First-principles data

Task: estimate the HSEsol result for NbNiPt2 (Pmmn).
Answer: calculated band-gap energy 0.00 eV

Task: estimate the rev-vdW-DF2 result for chromium monogermanide (P213, No. 198).
Answer: calculated band-gap energy 0.00 eV

Q: What does HSE06 give for CsAuS3 (C2/c, No. 15)?
A: The calculated band-gap energy is 3.00 eV.

Q: What does BEEF-vdW give for Ta2Cu2In (I4/mmm, No. 139)?
A: The calculated band-gap energy is 0.00 eV.

Task: estimate the vdW-DF-cx result for Ca2Pd2Mg (Immm, No. 71).
Answer: calculated band-gap energy 0.00 eV

Q: What does r2SCAN give for Rh2Pt (Immm)?
A: The calculated band-gap energy is 0.00 eV.

Q: What does HSE06 give for Ga3PSb2 (Imm2, No. 44)?
A: The calculated band-gap energy is 0.94 eV.

Q: What does HSE06 give for lithium peroxide (C2/m, No. 12)?
A: The calculated band-gap energy is 5.05 eV.
In the lab, LiO (P63/mmc) shows an optical gap of 3.0 eV (powder, 295 K, UV/Vis diffuse reflectance).

Q: What does r²SCAN+D3(BJ)-ATM give for Rb3Tl2InO6 (C2/m) (on the lattice of Cs3Tl2InO6)?
A: The calculated band-gap energy is 1.28 eV.

Q: What does SOGGA11 give for HfNbV2C4 (Pmm2, No. 25)?
A: The calculated band-gap energy is 0.00 eV.

Task: estimate the r²SCAN+rVV10 result for high-temperature hexagonal barium aluminate (+0.75% uniaxial strain along [1-100]).
Answer: calculated band-gap energy 4.41 eV
In experiments on BaAl2O4 (P63), the optical gap is 6.5 eV (roughly, at 10 K, by ultraviolet excitation spectroscopy, on a powder).

Task: estimate the DD-RSH-CAM result for ordered Cs1.25K0.75S0.5Se0.5 (Cm, No. 8) (+2.4% uniaxial strain along [100]).
Answer: calculated band-gap energy 3.98 eV

Task: estimate the r²SCANh result for La3InS6 (R3, No. 146).
Answer: calculated band-gap energy 2.95 eV

Q: What does r²SCAN+rVV10 give for CaAg2Ge2 (Fmmm, No. 69)?
A: The calculated band-gap energy is 0.00 eV.

Task: estimate the rev-vdW-DF2 result for orthorhombic yttrium indium oxide (+3% biaxial strain in the (001) plane).
Answer: calculated band-gap energy 2.54 eV
In experiments on unstrained YInO3 (P63cm), the band gap is 3.8 eV (powder, diffuse reflectance edge).

Task: estimate the PBEsol result for CaZrTeO6 (P312, No. 149).
Answer: calculated band-gap energy 2.74 eV

Task: estimate the r²SCAN0 result for ordered Al0.25Ga0.75P (P3m1, No. 156) (+3.6% shear strain between [0001] and [1-100]).
Answer: calculated band-gap energy 2.93 eV

Q: What does HSE12s give for 3R-WS2 (R3m) (+1.5% biaxial strain in the (0001) plane)?
A: The calculated band-gap energy is 1.17 eV.
Measurements on unstrained WS2 (3R, R3m) find an optical gap of 2.07 eV.

Task: estimate the r2SCAN result for AlVO4 (P2/c).
Answer: calculated band-gap energy 1.79 eV

Task: estimate the r2SCAN result for ordered Sc0.5In0.5N (R-3m, No. 166) (+2.4% biaxial strain in the (0001) plane).
Answer: calculated band-gap energy 2.30 eV

Task: estimate the HSE06 result for TiNbSi2 (Pmc21, No. 26).
Answer: calculated band-gap energy 0.00 eV

Task: estimate the rev-vdW-DF2 result for RuCu2Al3 (P-3m1, No. 164).
Answer: calculated band-gap energy 0.00 eV

Task: estimate the HSE12+SOC result for rock-salt indium nitride (Fm-3m, No. 225) (+4.5% shear strain between [110] and [001]).
Answer: calculated band-gap energy 1.35 eV
In the lab, unstrained InN (phase not stated) shows a band gap of 0.7 eV (approximate, revised value).

Task: estimate the HSE06 result for CuHf2As3 (P-4m2, No. 115).
Answer: calculated band-gap energy 0.00 eV